First-principles data

MACE-MPA-0 (machine-learned potential) gives Ta₄FeTe₄Se₄ (F4̄3m, cubic) (remark: not the ground state) a volume of 24.9 Å³ per atom.
RPBE gives WTiO4 (Cmmm) a volume of 11.3 Å³ per atom.
r2SCAN+SOC gives ordered InP₀.₅As₀.₂₅Sb₀.₂₅ (R3m, rhombohedral) a volume of 28.7 Å³ per atom.
PBEsol gives rutile-type palladium(II) fluoride (P4₂/mnm, tetragonal) a volume of 13.4 Å³ per atom. As measured, it has a volume of 13.87 Å³/atom (diffraction).
PBEsol gives ZnNi₃O₄ (R3̄m, rhombohedral) a volume of 9.0 Å³ per atom.
PBE+D3(BJ) predicts that ordered In₀.₅Ga₀.₅Se (R3m, rhombohedral) has a volume of 26.7 Å³ per atom.
rVV10 gives MoSTe (P3m1, trigonal) (under biaxial strain of +1% in the (0001) plane) a volume of 22.6 Å³ per atom.
SevenNet-0 (machine-learned potential) gives silicon pyrophosphate (SiP₂O₇) (P6₃/m, hexagonal) (under biaxial strain of -1.5% in the (0001) plane) a volume of 11.7 Å³ per atom. Experiment gives unstrained SiP2O7 (P21/c) a volume of 11.01 Å³/atom (diffraction).
SevenNet-l3i5 (machine-learned potential) gives ZrCo₆Ge₃Si₃ (P6̄m2, hexagonal) a volume of 12.6 Å³ per atom.
PBE predicts that ordered Cd₀.₂₅Zn₀.₇₅Se₀.₇₅Te₀.₂₅ (Cm, monoclinic) (-3.6% axial strain in the [010] direction) has a volume of 26.4 Å³ per atom.
PBE predicts that ordered InP₀.₅As₀.₅ (I4̄2d, tetragonal) (+1.5% axial strain in the [001] direction) has a volume of 28.1 Å³ per atom.
PBE predicts that ZrTi₃NbN₅ (I4mm, tetragonal) (under biaxial strain of +1.5% in the (001) plane) has a volume of 10.7 Å³ per atom.
LDA gives Pb₂SnTiO₆ (P4mm, tetragonal) a volume of 12.8 Å³ per atom.
PBEsol predicts that PbSrTi2O6 (P4mm) has a volume of 12.0 Å³ per atom.
LDA gives ZnGeO2 (Cmc21) a volume of 11.2 Å³ per atom.
SevenNet-l3i5 (machine-learned potential) predicts that ordered In₀.₅Ga₀.₂₅Al₀.₂₅O (P3̄m1, trigonal) has a volume of 12.8 Å³ per atom.